{"formula": "rhombohedral ordered Ga₀.₅Al₀.₅N", "sg": "#160", "xc": "GW (G0W0@PBEsol)", "calculated smallest direct gap [eV]": 4.108}
{"formula": "cubic perovskite cesium calcium bromide", "xc": "PBEsol", "remark": "doubtful", "harmonic mean of the directional hole effective masses [m0]": 1.276}
{"formula": "TaZr2C2N", "sg": "P3m1", "xc": "r2SCAN", "C33 [GPa]": 475.9, "C44 [GPa]": 192.0, "orientationally averaged unscreened plasma frequency [eV]": 5.008, "Drude plasma frequency for light polarized in the basal plane [eV]": 5.338, "c-axis Drude plasma frequency [eV]": 4.272, "ρ × λ (directional average) [10⁻¹⁶ Ω m²]": 12.73}
{"formula": "tetragonal TiTaAl₂", "sg": "#139", "xc": "PET-OMat-S (machine-learned potential)", "bulk modulus B0 [GPa]": 137}
{"formula": "tetragonal HfZr₂C₃", "sg": "#139", "xc": "PBEsol", "300 K lattice-scattering resistivity in the basal plane [uOhm cm]": 17.30, "c-axis ρe-ph at room temperature [uOhm cm]": 16.72, "dimensionless electron–phonon coupling λel-ph": 0.163, "average distance an electron travels between collisions at room temperature [nm]": 22.44}
{"formula": "hawleyite (cadmium sulfide)", "case": "+1% (111) biaxial strain", "xc": "PBEsol", "atomic volume [Å³ per atom]": 25.1, "observed": "unstrained CdS (F-43m): volume 24.81 Å³/atom (diffraction)"}
{"formula": "tetragonal GaBAs₂", "sg": "#115", "xc": "PET-OMAD-S (machine-learned potential)", "atomic volume [Å³ per atom]": 17.8}
{"formula": "HgBe2P2", "sg": "P-3m1", "xc": "PET-MAD-S 1.6 (machine-learned potential)", "formation enthalpy [eV/atom]": -0.01}
{"formula": "xenotime yttrium phosphate", "sg": "#141", "xc": "PBE", "harmonic mean of the directional hole effective masses [m0]": 2.990}
{"formula": "cubic BAs", "sg": "F-43m", "xc": "PBEsol", "atomic volume [Å³ per atom]": 13.7, "observed": "volume 13.63 Å³/atom (diffraction)"}
{"formula": "BaSr3N2Br2", "sg": "Pm", "xc": "PBEsol", "static dielectric constant": 18.1}
{"formula": "hcp lutetium", "xc": "PBEsol", "atomic volume [Å³ per atom]": 27.5, "observed": "volume 29.50 Å³/atom (diffraction)"}
{"formula": "diamond (carbon)", "case": "ε = +1.6% along [001], all other strain components zero", "xc": "PET-OMat-S (machine-learned potential)", "E_strain [meV per atom]": 4.629, "applied uniaxial stress (σ > 0 for tension) [GPa]": 15.98}
{"formula": "cubic ordered Na₀.₂₅Li₀.₇₅H", "sg": "#221", "xc": "PBEsol", "formation enthalpy [eV/atom]": -0.33}
{"formula": "cubic CsSrCl3", "sg": "Pm-3m", "xc": "PBEsol+D3", "calculated smallest direct gap [eV]": 5.217}
{"formula": "antiperovskite potassium auride oxide", "case": "at 1.5 GPa", "xc": "r2SCAN", "lattice constant a [Å]": 5.126, "ρ_calc [g cm⁻³]": 4.072, "average nearest-neighbour interatomic distance [Å]": 2.775, "minimum distance from K to its nearest neighbors [Å]": 2.563, "d_max from K to its first coordination shell [Å]": 2.563, "(V − V0)/V0 [%]": -5.771, "observed": "K3AuO (Pm-3m) at ambient pressure: a = 5.24 Å (diffraction)"}
{"formula": "CaCuO2", "sg": "P4/mmm", "xc": "PET-OMAD-S (machine-learned potential)", "atomic volume [Å³ per atom]": 11.5}
{"formula": "hexagonal titanium diboride", "xc": "PBEsol", "C33 [GPa]": 476.4, "C44 [GPa]": 274.3, "isotropic Poisson ratio (VRH)": 0.119, "vL (polycrystal) [km s⁻¹]": 11.68, "vt (polycrystal) [km s⁻¹]": 7.681, "elastic Debye temperature θD [K]": 1233, "observed": "C33 440 GPa (hexagonal, single crystal, 298 K), C44 260 GPa (single crystal, dynamic resonance), Poisson's ratio 0.11 (298 K), longitudinal speed of sound 11.4 km/s (polycrystal, 293 K, evaluation of measured elastic moduli), transverse speed of sound 7300 m/s (ceramic, about 1% porous, ultrasonic), Debye temperature 807 K (calorimetric, low temperature, acoustic modes only convention, low-temperature heat capacity)"}
{"formula": "CdHgS2", "sg": "Cm", "xc": "mBJ", "calculated band gap Eg [eV]": 1.58}
{"formula": "tetragonal Zr₂Ag", "sg": "#139", "xc": "r2SCAN", "min. optical phonon freq. at Γ (imag. as negative) [1/cm]": 115.6, "300 K lattice-scattering resistivity in the basal plane [uOhm cm]": 27.79, "c-axis ρe-ph at room temperature [uOhm cm]": 21.50, "dimensionless electron–phonon coupling λel-ph": 0.331, "average distance an electron travels between collisions at room temperature [nm]": 7.692}
{"formula": "rhombohedral lanthanum gallate", "sg": "#167", "case": "cell parameters taken from LaAlO₃", "xc": "PBEsol", "harmonic mean of the directional hole effective masses [m0]": 1.177}
{"formula": "tetragonal TiIrAl₂", "sg": "#119", "xc": "PBEsol", "C13 [GPa]": 142.4, "C33 [GPa]": 238.4, "C44 [GPa]": 86.69, "orientationally averaged unscreened plasma frequency [eV]": 4.312, "Drude plasma frequency for light polarized in the basal plane [eV]": 3.090, "c-axis Drude plasma frequency [eV]": 6.056}
{"formula": "cubic ordered K₁.₇₅Li₀.₂₅S", "sg": "#215", "xc": "vdW-DF2", "formation enthalpy [eV/atom]": -1.42}
{"formula": "tetragonal Sc₂InN₃", "sg": "#139", "case": "+1.5% (001) biaxial strain", "xc": "PET-OMat-S (machine-learned potential)", "atomic volume [Å³ per atom]": 12.3}